DFT results

AlIn2As3 (P3m1), (11-20) facet, 8.4 Å thick film; PBEsol; VBM depth below vacuum 5.1 eV
α-MgH2 (P42/mnm), (001) surface, 18.0 Å film; PBEsol; VBM depth below vacuum 5.4 eV
ordered In0.5Al0.5P (P3m1), (11-20) facet, 10.0 Å thick film; PBEsol; VBM depth below vacuum 5.5 eV
AlAs, (110) facet, 22.3 Å thick film; LAK; VBM depth below vacuum 5.7 eV; vs expt.: AlAs (F-43m): ionisation energy 6 eV
GaP, (110) facet, 7.8 Å thick film; WC; VBM depth below vacuum 5.4 eV; vs expt.: ionisation energy 6.01 eV ((110) face)
In3PAsSb (Cm), (010) facet, 8.7 Å thick film; PW91; VBM depth below vacuum 4.8 eV
Al2GaP2As (Imm2), (010) surface, 17.6 Å film; PBEsol+D3(BJ); VBM depth below vacuum 5.3 eV
4H-GaSe, ultrathin sheet, 2 ML; rev-vdW-DF2; VBM depth below vacuum 5.7 eV; vs expt.: GaSe (phase not stated): ionisation energy 5.4 eV
ordered W0.5Mo0.5Te2 (Pmmn), ultrathin sheet, layer number N = 1; optB88-vdW; VBM depth below vacuum 4.3 eV
InSe (R3m), sheet, 2 layers; HSE06@PBE; VBM depth below vacuum 6.0 eV
CdCl2 (Pnnm), (001) facet, 9.7 Å thick film; HSE06; VBM depth below vacuum 8.2 eV
MoWS2Te2 (Cm), ultrathin sheet, layer number N = 1; rev-vdW-DF2; VBM depth below vacuum 5.3 eV
MoWSe3Te, ultrathin sheet; PBE (remark: doubtful); VBM depth below vacuum 5.3 eV
Sb2Te3 (Pnma), sheet, 2 layers; PBEsol+D3; VBM depth below vacuum 4.5 eV
Janus SnSSe, ultrathin sheet, 3 ML; PBE+D3(BJ) (remark: doubtful); VBM depth below vacuum 5.7 eV
ordered Ga0.8Al0.2P (Imm2), (100) facet, 7.8 Å thick film; HSE06@PBE; VBM depth below vacuum 5.9 eV
ordered KCl0.5I0.5 (R-3m), (11-20) facet, 4.5 Å thick film; LDA; VBM depth below vacuum 5.8 eV
LiC (Immm), (100) facet, 10.9 Å thick film; HSE06@PBE; VBM depth below vacuum 6.9 eV
Au2O3 (Fdd2), (010) facet, 6.5 Å thick film; PBE; VBM depth below vacuum 6.6 eV
VF4, ultrathin sheet; LDA; VBM depth below vacuum 7.3 eV
SnSb2Te4 (R-3m), sheet, 2 layers; HSE03; VBM depth below vacuum 4.9 eV
tetragonal gamma-AlLiO2, (001) facet, 4.7 Å thick film; LAK; VBM depth below vacuum 6.4 eV
wurtzite CdS (P63mc), (11-20) surface, 8.3 Å film; LAK; VBM depth below vacuum 6.5 eV; vs expt.: CdS (P63mc): ionisation energy 7.21 eV
TiCu4S4 (I-42m), (001) facet, 5.2 Å thick film; PBEsol; VBM depth below vacuum 5.0 eV
LiNbO3-type TaLiO3, (11-20) facet, 10.4 Å thick film; r2SCAN; VBM depth below vacuum 7.1 eV
α-cristobalite SiO2 (P41212), (001) facet, 10.7 Å thick film; HSEsol; VBM depth below vacuum 9.4 eV; vs expt.: SiO2 (amorphous): ionisation energy 9.4 eV
Na3AsS4 (I-43m), (001) facet, 7.0 Å thick film; PBEsol; VBM depth below vacuum 6.2 eV
Al2B3As5 (R3m), (11-20) facet, 7.2 Å thick film; PBE; VBM depth below vacuum 5.1 eV
TaNbO5 (P21/m), (010) surface, 9.6 Å film; HSE06@PBE; VBM depth below vacuum 7.4 eV
BiSb3Se2Te4, ultrathin sheet; r2SCAN+rVV10; VBM depth below vacuum 5.1 eV
GaInAsSb (R3m), (11-20) facet, 8.5 Å thick film; LDA; VBM depth below vacuum 4.9 eV
Ga2O3, (100) film, about 12 Å thick, with Al for the outermost Ga; LDA; VBM depth below vacuum 7.0 eV